PBEsol run on BaSrMgTe3 [Cmcm], constrained to the BaCaMgTe3 lattice (remark: without LO-TO splitting) finished: maximum zone-center phonon frequency (no LO-TO splitting) = 270 cm⁻¹
PBEsol run on Mg3Hg2ZnTe6 [P3m1] finished: G_VRH = 13.44 GPa, Hill-averaged Young's modulus = 36.23 GPa, stiffness matrix element C11 = 61.37 GPa, stiffness matrix element C12 = 30.56 GPa, stiffness matrix element C13 = 26.96 GPa
PET-MAD-S 1.6 (machine-learned potential) run on wurtzite BeO, -2% biaxial strain parallel to (10-10) finished: ΔE vs. the undeformed cell = 8.773 meV/atom, mean in-plane stress σ_∥ (positive = tensile) = -10.69 GPa
PET-MAD-S 1.6 (machine-learned potential) run on NbTaMo4 [P3m1] finished: lowest optical-branch frequency at the BZ center (negative for an imaginary mode) = 135.4 cm⁻¹
optB88-vdW run on Ba3Hf2TiP6 [C2/m] finished: average volume per atom = 24.1 A^3/atom
r2SCAN+D3(BJ) run on Y3ScS6 [Cm] finished: harmonic mean of the directional hole effective masses = 1.098 m₀, highest zone-center phonon frequency of the computed cell = 330.5 cm⁻¹, mixing energy relative to Sc2S3 and Y2S3 in the P-3m1 structure = 14.01 meV/atom
OFR2 run on Zr8LiPdAg2 [I4/mmm], shear strain of +3% between the [100] and [001] directions finished: D(E) averaged from about 0.4 eV below to about 0.4 eV above E_F = 0.746 states/eV per atom
rVV10 run on Cl [R-3m] finished: average volume per atom = 27.8 A^3/atom [lab value: Cl (Cmce): volume 27.89 Å³/atom (55 K, diffraction)]
PBEsol run on LaYGaAl [F-43m] finished: bulk resistivity at room temperature = 24.9 μΩ cm
PBEsol run on KNbTe2 [P-6m2] finished: effective mass of electrons = 0.65 m₀
PBEsol run on HfNi2Si2 [I4/mmm], [001] axis strained by +2%, remaining dimensions unchanged finished: (ρλ)_c = 7.196 10⁻¹⁶ Ω m², ΔE vs. the undeformed cell = 4.729 meV/atom, uniaxial stress (tension positive) = 5.639 GPa
mBJ run on scheelite-type BaMoO4 [I41/a] finished: calculated direct band gap = 4.747 eV [lab value: optical gap 4.5 eV (scheelite, powder, ball-milled 5 h at 500 rpm, crystallite size 24 nm, UV-Vis absorption)]
SCAN run on Ti2Cu3Ag [P-6m2] (remark: doubtful: it includes the strain energy of another functional's geometry) finished: mixing energy relative to TiCu2 and TiAg2 in the P6/mmm structure = 35.18 meV/atom
r2SCAN run on RbLaSnBr6 [P312], +1% biaxial strain parallel to (11-20) finished: lowest optical-branch frequency at the BZ center (negative for an imaginary mode) = 12.82 cm⁻¹, average high-frequency dielectric constant = 3.163, orientationally averaged refractive index in the long-wavelength limit = 1.778
MACE-MPA-0 (machine-learned potential) run on Mg2Hg2ZnS5 [I-4m2] (remark: without LO-TO splitting) finished: maximum zone-center phonon frequency (no LO-TO splitting) = 349 cm⁻¹
HSE06 run on BaCaBeN2 [Cmcm] finished: highest zone-center phonon frequency of the computed cell = 1238 cm⁻¹